RPBE run on Zn6TeS2Se3 in C2, (100) surface, 11.9 Å film (remark: doubtful: it includes the strain energy of another functional's geometry) finished: surface energy per unit area = 0.33 J/m²
DFT-r2SCAN run on FeNiN in P4/mmm, neutral iron-on-nickel antisite (FeNi), supercell size: 24 atoms finished: D(E) averaged from about 0.4 eV below to about 0.4 eV above EF = 0.663 states/eV per atom, spin polarization around the Fermi energy = -30.21 %, M_tot per cell = 26.06 μ_B, maximum local spin moment = 2.790 μ_B
PET-OMat-S (machine-learned potential) run on PtCuAl2 in P4/mmm finished: formation energy from the elements = -0.60 eV per atom
PET-OMat-S (machine-learned potential) run on WMoSTe3 in P3m1, niobium atom occupying a molybdenum lattice site (NbMo), substitution level 1/4 (remark: doubtful: it includes the strain energy of another functional's geometry) finished: substitution energy E_sub = -0.93 eV
DFT-PBEsol run on orthorhombic PtSi in Pnma, (100) slab, film 5.6 angstroms in thickness finished: workfunction = 5.20 eV; vs measured: PtSi (Pnma): work function = 4.97 eV
DFT-PBEsol run on LuScSi2O7 in C2 finished: a = 6.616 Å, unit-cell edge length b = 8.630 Å, cell parameter along the c axis = 4.700 Å
DFT-HSE06 run on MgZn3O4 in Cm, -2.4% biaxial strain in the (11-20) plane finished: calculated widest DOS gap near the Fermi level EF = 2.964 eV, calculated energy of the lowest unoccupied state relative to the highest occupied state = 2.964 eV; vs measured: Mg0.25Zn0.75O (alloy, wurtzite, P63mc): band gap = 3.8 eV (film, 300 K, optical absorption)
DFT-PBE run on HfTiN2 in P2/m finished: D(E) averaged from about 0.4 eV below to about 0.4 eV above EF = 0.417 states/eV per atom
DFT-r2SCAN run on vacancy-ordered double perovskite Cs2PtBr6, (110) slab, film 11.3 angstroms in thickness finished: surface energy per unit area = 0.13 J/m²
DFT-PBEsol run on B2 FeTi finished: D(E) averaged from about 0.4 eV below to about 0.4 eV above EF = 0.402 states/eV per atom, Hill shear modulus = 102.4 GPa, modulus of elasticity (Hill average) = 264.3 GPa, C11 = 418.8 GPa, C12 = 106.7 GPa, C44 = 76.72 GPa; vs measured: C11 = 310 GPa (B2 (CsCl type), ultrasonic resonance and velocity), C12 = 86 GPa (B2 (CsCl type), ultrasonic resonance and velocity), C44 = 74.9 GPa (B2 (CsCl type), ultrasonic resonance and velocity)
DFT-PBEsol run on Nb4BCP2 in P-3m1 finished: a = 3.291 Å, cell parameter along the c axis = 11.55 Å
HSEsol run on Sc2InAlN4 in P3m1, (11-20) slab, film 8.7 angstroms in thickness finished: calculated min. direct gap = 2.411 eV
PET-MAD-S 1.6 (machine-learned potential) run on Sb2Te2S, 2D sheet finished: mixing energy relative to isostructural Sb2Te3 and Sb2S3 sheets = 37.40 meV/atom
DFT-PBEsol run on rock-salt BaS, (110) slab, film 6.7 angstroms in thickness finished: surface energy per unit area = 0.79 J/m²
DFT-PBEsol run on CsCl-type LiAg in Pm-3m, (110) slab, film 13.2 angstroms in thickness finished: surface energy per unit area = 0.74 J/m²
DFT-PBEsol run on NiCu2 in Immm, (010) slab, film 9.0 angstroms in thickness (remark: doubtful) finished: D(E) averaged from about 0.2 eV below to about 0.2 eV above EF = 0.808 states/eV per atom
DFT-r2SCAN run on YSc4N5 in I4/m, (001) surface, 9.1 Å film finished: ionisation energy = 3.50 eV
DFT-PBE run on MgNi2P in Pnma finished: D(E) averaged from about 0.4 eV below to about 0.4 eV above EF = 0.384 states/eV per atom
DFT-PBEsol run on GeSiO4 in C2/m finished: formation energy from the elements = -2.16 eV per atom
optB86b-vdW run on Tl2O in R-3m, sheet, 4 layers finished: calculated band-gap energy = 0.82 eV
MS2 run on Al8Te4SeS3, neutral selenium-on-tellurium antisite (SeTe) (site 1 of 2) in a sheet, supercell size: 32 atoms, reference: pure elements (remark: doubtful: it includes the strain energy of another functional's geometry) finished: energy of formation = -0.98 eV
DFT-HSE06 run on Zn5S3SeTe in Imm2, (100) surface, 7.9 Å film finished: calculated min. direct gap = 2.508 eV
SevenNet-l3i5 (machine-learned potential) run on beta-Si3N4, neutral interstitial lithium (Li_i), Si-rich case, periodic cell with 28 atoms finished: energy of formation = -0.49 eV
rVV10 run on MnSbS3 in R-3, neutral S-on-Sb antisite, 30-atom cell finished: average displacement of first-nearest-neighbor atoms away from the defect site = -0.179 Å, maximum host-atom displacement = 0.187 Å